Computed values

BiSeI (space group Pnma, no. 62) / r²SCAN+rVV10 / heat of formation: -0.5 eV per atom; vs experiment: formation enthalpy -102.7 kJ/mol, or -0.3548 eV/atom (powder, 298 K, EMF of concentration cells)
Na2WO4 (space group C2/c) / DFT (PBE) / calculated density: 5.31 g/cm³ / energy relative to competing phases: 80 meV atom⁻¹ / cohesive energy: 5.39 eV per atom
Ca(ClO₄)₂·4H₂O (space group Fddd, no. 70) / r²SCAN+D3 / heat of formation: -0.9 eV per atom; vs experiment: Ca(ClO4)2(H2O)4 (P-1): formation enthalpy -465.8 kcal/mol (298 K)
CoZr₂S₄ (space group Cm, no. 8) / r2SCAN meta-GGA / heat of formation: -1.5 eV per atom
NiSnF₆ (space group R-3, no. 148) / r²SCAN+rVV10 / total magnetic moment per atom: 0.0 μB/atom
CdGa₂GeAs₄ (space group I-42m, no. 121) / HSE06 hybrid DFT / calculated minimum direct band gap: 0.91 eV
Mg₃AsP (space group P-3m1, no. 164) / r2SCAN meta-GGA / total magnetic moment per atom: 0.0 μB/atom
CoTa₄Te₄ (space group P4/m, no. 83) / r²SCAN+rVV10 / heat of formation: -0.4 eV per atom
CsRuO4 (space group I41/a) / DFT (PBE) / atomic volume: 23 Å³/atom
LuGeSe3 (space group R-3) / HSE06 hybrid DFT / calculated minimum direct band gap: 2.17 eV
NaGaO2 (space group R-3m) / r2SCAN meta-GGA / heat of formation: -2.0 eV per atom
Ba₃Co₃O₈ (space group C2/c, no. 15) / r²SCAN+U / site magnetic moment (max.): 2.90 Bohr magnetons / Js: 0.39 T / min(E_non-FM) − EFM: -181 meV per magnetic atom